DFT results

Task: estimate the DFT (r2SCAN) result for MgSc₇S₈ (Fm-3m, #225).
Answer: calculated VBM–CBM gap 0.0 eV

Q: What does DFT (r2SCAN) give for a ScAlTeO₆(10-10) slab (P312, #149)?
A: The surface energy per unit area is 1.5 J m⁻².

Task: estimate the DFT (r2SCAN) result for Sc₆In₂O (Fm-3m, #225).
Answer: V/N 20 Å³/atom

Task: estimate the DFT (r2SCAN) result for ScRu₂Al (Fm-3m, #225).
Answer: theoretical density 7.72 g/cm³, energy above the convex hull of competing phases 35 meV per atom, cohesion energy 5.65 eV atom⁻¹ and N(EF) 0.99 per eV per atom

Task: estimate the DFT (r2SCAN) result for Mg₂HgTe₃ (P3₁, #144) (temperature: 300).
Answer: phonon thermal conductivity along the c axis at 300 K from r2SCAN Boltzmann transport calculations 1.24 W/(m·K)

Q: What does DFT (r2SCAN) give for CaDy₂Ta₂WN₆ (Pnma, #62)?
A: The bulk modulus K is 222 GPa.

Q: What does DFT (r2SCAN) give for a VRuB₄(103) slab (Pmmn, #59)?
A: The surface energy per unit area is 3.1 J m⁻².

Task: estimate the r²SCANh result for Cd2SnGe2Te3Se2 (P3m1).
Answer: calculated smallest valence-to-conduction band separation at the same k-point 1.38 eV and theoretical density 5.84 g/cm³

Q: What does G0W0 from r²SCAN give for C₁₁H₁₀BN₂F₃ (P1, #1)?
A: The calculated direct–fundamental quasiparticle gap difference (G₀W₀, electron–hole interaction neglected) is 0.00 eV.

Task: estimate the DD-RSH-CAM result for K₅V₁₀O₂₇F (Pm, #6).
Answer: calculated VBM–CBM gap 5.2 eV

Q: What does r²SCAN+U give for AlNb4V3O16 (Pmm2) (remark: without LO-TO splitting)?
A: The ω_max(Γ) is 830 1/cm.

Task: estimate the r²SCAN+rVV10 result for K₂BaMo₂O₈ (R-3m, #166).
Answer: elastic shear modulus 19 GPa and Young's modulus 49 GPa

Q: What does hybrid DFT (HSE06) give for Cs₂NaIrF₆ (Fm-3m, #225)?
A: The calculated VBM–CBM gap is 4.5 eV.

Q: What does r²SCAN, from the optical spectrum give for Ba2Pt2Zn (I4/mmm)?
A: The Drude plasma energy ħω_p is 4.61 eV.

Q: What does Kwant, on bands from HSE06 with spin-orbit coupling give for BeIn₂SnAs₂P₂ (Fmm2, #42)?
A: The forward-bias peak tunneling current is 3.5 log₁₀ of A/cm², the zero-bias tunnelling resistance-area product R0A is -5 log₁₀ of Ω cm² and the tunnel current density J_tun at a reverse voltage of 0.3 V is 5.1 log₁₀ of A/cm².

Q: What does DFT (r2SCAN) give for TiPt₅Hg₂ (P4/mmm, #123)?
A: The formation energy per atom is -0.5 eV atom⁻¹.

Task: estimate the hybrid DFT (HSE06) result for ThMgAsN (R-3m).
Answer: calculated smallest valence-to-conduction band separation at the same k-point 2.15 eV

Q: What does DFT (r2SCAN) give for Hf₃SnO₈ (P2, #3)?
A: The V/N is 12 Å³/atom.

Task: estimate the DFT (r2SCAN) result for ZnB₄N₄ (P-3m1, #164).
Answer: total magnetic moment per atom 0.0 μB per atom

Q: What does r²SCAN+rVV10 give for Rb₁₂Th₆Se₁₉ (P1, #1)?
A: The elastic shear modulus is 15 GPa and the Young's modulus is 38 GPa.

Task: estimate the DFT (r2SCAN) result for Al₅SiP₄ (R3m, #160).
Answer: elastic shear modulus 36 GPa and Young's modulus 96 GPa

Task: estimate the hybrid DFT (HSE06) result for ZnF2 (Pa-3).
Answer: highest Γ-point phonon frequency without LO–TO splitting (HSE06) 439 1/cm, maximum IR mode intensity calculated with HSE06 403 km/mol per formula unit, HSE06 total integrated infrared absorption intensity per unit volume 21.60 km/mol per Å³, HSE06-calculated ratio of the strongest infrared line's strength to the summed strength of all lines 58 % and frequency ω of the mode with the highest IR intensity at the HSE06 level 273 1/cm
When ZnF2 (rutile, P42/mnm) is measured, the highest zone-centre phonon is 522 cm⁻¹ (B2g Raman).

Task: estimate the r²SCAN+rVV10 result for chalcopyrite zinc tin diarsenide (spin-paired calculation).
Answer: V/N 25 Å³/atom
When ZnSnAs2 (I-42d) is measured, the volume is 25.04 Å³/atom (diffraction).

Task: estimate the DFT (r2SCAN) result for the (11-2) surface of Mg6Pd3Sn (C2/c).
Answer: WF 3.4 eV